Simulation summary

| formula | space group | case | functional | remark | result | experiment |
|---|---|---|---|---|---|---|
| SnZnS2 | No. 187 | - | rev-vdW-DF2 | - | average volume per atom 27.6 Å^3/atom | - |
| H2Mg2SiO5 | No. 44 | (001) in-plane biaxial strain of +1% | DFT (r2SCAN) | - | cell parameter a 8.555 Å; length of lattice vector b 10.83 Å; c 5.016 Å; volumetric mass density 2.268 g/cm^3; avg. NN distance rNN 1.463 Å; shortest Si–neighbor distance in the first coordination shell 1.620 Å | - |
| CoNi3Si8 | R-3m | - | LAK | doubtful: it includes the strain energy of another functional's geometry | heat of formation -0.21 eV/atom | - |
| HfZrO4 | P-4m2 | - | GW (G0W0 from PBE) | - | calculated lowest direct bandgap 6.038 eV | - |
| WHfC2 | P-6m2 | - | PET-OMat-S (machine-learned potential) | - | heat of formation -0.30 eV/atom | - |
| NbTaZr2Si4 | Pmmm | - | DFT (PBE) | - | calculated band gap 0.00 eV | - |
| Al2Cu3Ir3 | No. 166 | - | PET-OMat-S (machine-learned potential) | without LO-TO splitting | highest-frequency Γ mode without LO–TO splitting 318 cm-1 | - |
| ordered Ga0.5In0.5N | No. 115 | - | DFT (r2SCAN) | - | calculated band gap 0.66 eV | Ga0.5In0.5N (alloy, wurtzite, P63mc): band gap 1.75 eV (film, 295 K, optical absorption) |
| Zn2SrP2 | No. 164 | shear strain of +1.5% between the [11-20] and [0001] directions | DFT (PBEsol) | - | hole effective mass mh* harmonically averaged over directions 0.209 m0; strain energy per atom 0.489 meV per atom; τ 0.529 GPa | - |
| BiNb2SbS4 | P-3m1 | +1% biaxial strain in the (0001) plane, other dimensions held | DFT (PBE) | - | avg. NN distance rNN 2.579 Å; shortest Sb–neighbor distance in the first coordination shell 2.782 Å; distance from Sb to its farthest first-shell neighbor 2.782 Å | - |
| ReNbB4 | No. 187 | - | DFT (PBE) | - | heat of formation -0.37 eV/atom | - |
| Hf2FeLiO6 | No. 38 | - | LAK | not the ground state | total magnetic moment per atom 0.50 μ_B/atom | - |